KAg2PSe4 (I-42m), on the lattice of KAg2PS4 | vdW-DF3-opt1 | calculated smallest direct gap 1.077 eV
Rb₂SeCl₄IBr (#107), +2.4% (110) biaxial strain | r²SCANh | calculated smallest direct gap 2.890 eV
Ga6P5As (Pmm2) | DD-RSH-CAM | calculated smallest direct gap 2.132 eV
BeAg2TiS4 (I-42m) | DFT-HSE06 | calculated smallest direct gap 2.278 eV
SrAg₂Se₂ (#139) | DFT-HSE06 | calculated smallest direct gap 1.335 eV | median energy of the optical transitions 5.220 eV
NSe2O (P-1) | SCAN+rVV10 | calculated smallest direct gap 1.458 eV
dolomite CaMgC2O6 (R-3), +1.5% uniaxial strain along [0001] | DD-RSH-CAM | calculated smallest direct gap 10.68 eV
GaBNAs (Pmc21) | DFT-HSE06 | calculated smallest direct gap 0.592 eV
PbCd₃S₄ (#8), (100) in-plane biaxial strain of +3%, no out-of-plane cell relaxation | DFT-HSE06 | calculated smallest direct gap 2.508 eV | energy relative to the unstrained cell 12.99 meV/atom | mean in-plane stress, positive in tension 2.468 GPa
ordered Sn₀.₁Si₀.₉ (#44) | HLE16 | calculated smallest direct gap 1.132 eV
chalcopyrite AgGaTe₂, +1.5% (110) biaxial strain | GLLB-SC | calculated smallest direct gap 0.773 eV; vs expt.: unstrained AgGaTe2 (chalcopyrite, I-42d): band gap 1.32 eV (298 K, direct)
AgIn₅Te₈ (#111) | DFT-r2SCAN | calculated smallest direct gap 0.744 eV; vs expt.: AgIn5Te8 (alloy, I-42m): band gap 0.99 eV (UV-vis absorption)
Be₆S₅O (#157), -0.8% (0001) biaxial strain | DFT-HSE06 | calculated smallest direct gap 4.642 eV
Sr2ZrTiO6 (C2/m), +1.6% biaxial strain in the (001) plane | r²SCAN+D3(BJ)-ATM | calculated smallest direct gap 3.054 eV
K₂Li₂SnTe₄ (#42) | HISS | calculated smallest direct gap 2.232 eV
TiS₃ (#63) | HSEsol | calculated smallest direct gap 0.937 eV; vs expt.: TiS3 (P21/m): band gap 1.3 eV
InGa₂AsSb₂ (#119) | PBE0-1/3 | calculated smallest direct gap 1.358 eV
Ba₃LaY₃O₉ (#146) | DFT-r2SCAN | calculated smallest direct gap 4.097 eV
Mg₂CdO₃ (#164) | DFT (LDA) | calculated smallest direct gap 2.410 eV
Hg4ZnS4Se (R3m) | DFT-r2SCAN (remark: doubtful: the gap is so narrow that the bands may be crossed or inverted) | calculated smallest direct gap 0.066 eV
RbBa₂TaO₅ (#71), -0.8% (010) biaxial strain | GW (G₀W₀@HSE06) | calculated smallest direct gap 5.214 eV
SNF (#114), at p = 4 GPa | HSE06+D3(BJ) | calculated smallest direct gap 5.170 eV
KHSe (I4mm) | vdW-DF2 | calculated smallest direct gap 1.985 eV
Ga₂S₃ (#44) | DFT (LDA) | calculated smallest direct gap 1.384 eV; vs expt.: Ga2S3 (Cc): band gap 3.2 eV
Ba3HfZrTiO9 (P3m1), +2% biaxial strain in the (0001) plane, other dimensions held | LAK | calculated smallest direct gap 3.267 eV
Sc2AlN3 (Immm), -1.5% uniaxial strain along [001], other dimensions held | HLE17 | calculated smallest direct gap 2.054 eV
Na₄AgI₅ (#71) | GW (G₀W₀@r²SCAN) | calculated smallest direct gap 4.331 eV
InAl₃AsSb₃ (#160), lattice fixed to that of GaAl₃AsSb₃ | GW (G₀W₀@r²SCAN) | calculated smallest direct gap 0.677 eV
Cu₂CdSiO₄ (#12) | DFT (LDA) | calculated smallest direct gap 1.436 eV
Ba2CaV2O8 (R-3m) | DD-r²SCANH | calculated smallest direct gap 6.950 eV
ScAuGe (F-43m) | DFT-HSE06 | calculated smallest direct gap 1.278 eV
hexagonal-diamond Ge, initial structure: lonsdaleite | DFT-HSE06 | calculated smallest direct gap 0.496 eV